Simulation summary

1. MoNiGe2 (space group P4mm), on the lattice of MoNiCu2: DFT (r2SCAN) (remark: doubtful) ρ0λ along c 20.45 10⁻¹⁶ Ω m²
2. Ag2Cu3Zn (space group P4/mmm, No. 123): r2SCAN+rVV10 formation enthalpy 0.05 eV per atom
3. Ba5V4O15 (space group P-3m1, No. 164): r2SCAN+D3(BJ) volume 13.0 Å^3/atom
4. CuAu (space group P6/mmm, No. 191): optB86b-vdW density of electronic states g(E) within roughly 0.2 eV on either side of the Fermi level 0.318 states/eV per atom
5. SiN (space group Pnnm): DFT (r2SCAN) (remark: without LO-TO splitting) highest phonon wavenumber at q = 0 (without LO–TO splitting) 1013 cm⁻¹
6. Cd6HfO8 (space group Fm-3m): hybrid DFT (HSE06) (remark: without LO-TO splitting) highest phonon wavenumber at q = 0 (without LO–TO splitting) 610 cm⁻¹
7. In2SeBrCl3 (space group Fmm2, No. 42): DFT (r2SCAN) formation enthalpy -0.63 eV per atom
8. InAlBP3 (space group Pmn2_1, No. 31): PET-OMAD-S (machine-learned potential) isotropic shear modulus μ (Hill approximation) 49.22 GPa, Young's modulus E in the Hill approximation 124.8 GPa, ν (Hill average) 0.267, theoretical Vickers hardness (Hv, empirical model) 7.433 GPa, isotropic aggregate VP 6.472 km/s, S-wave velocity of the polycrystalline material 3.647 km/s
9. HfSnSSe3 (space group P3m1, No. 156), at a pressure of 4 GPa: HSE06+D3 theoretical direct gap Eg,dir 1.956 eV
10. BaSrPdGa (space group R3m), at 2 GPa: HSE03 (remark: without LO-TO splitting) highest phonon wavenumber at q = 0 (without LO–TO splitting) 181 cm⁻¹
11. wurtzite ZnSe (space group P63mc), at 1 GPa: DFT (PBEsol) bulk modulus 70 GPa [experiment: ZnSe (F-43m) at ambient pressure: bulk modulus = 62.4 GPa]
12. In2Ga2P2SbAs (space group P2, No. 3): revPBE0 theoretical energy band gap 1.23 eV
13. Ag5BrI4 (space group I4/mmm): DFT (PBEsol) theoretical energy band gap 0.42 eV
14. HfTiGaC (space group P-3m1, No. 164): MS1 (remark: doubtful: it includes the strain energy of another functional's geometry) formation enthalpy -0.77 eV per atom
15. W4GaC2As (space group P-6m2, No. 187): DFT (r2SCAN) volume 13.4 Å^3/atom
16. TeSe2 (space group R-3m, No. 166), uniaxially strained by +0.5% along [1-100]: optPBE-vdW (remark: doubtful: the gap is so narrow that the bands may be crossed or inverted) theoretical energy band gap 0.07 eV